DFT results

r2SCAN run on ordered In₀.₃₇₅Al₀.₆₂₅N [P3m1, #156] finished: atomic volume = 12 A^3/atom
SevenNet-l3i5 (machine-learned potential) run on Mg3Sb2 [Pn-3m] finished: atomic volume = 30 A^3/atom [measured: Mg3Sb2 (P-3m1): volume 26.18 Å³/atom (diffraction)]